{"compound": "calcium yttrium oxide CaY4O6", "space_group": "Cmcm", "method": "r²SCAN", "volume [Å³/atom]": 14}
{"compound": "silver chromium oxide Ag2CrO2", "space_group": "P-3m1", "method": "r²SCAN", "volume [Å³/atom]": 13}
{"compound": "orthorhombic copper germanate", "method": "r2SCAN+U+rVV10", "volume [Å³/atom]": 12, "experimental value": "volume 11.98 Å³/atom (diffraction)"}
{"compound": "sodium vanadium oxide NaV2O5", "space_group": "Pmmn", "method": "r2SCAN+U", "volume [Å³/atom]": 12, "experimental value": "volume 12.12 Å³/atom (diffraction)"}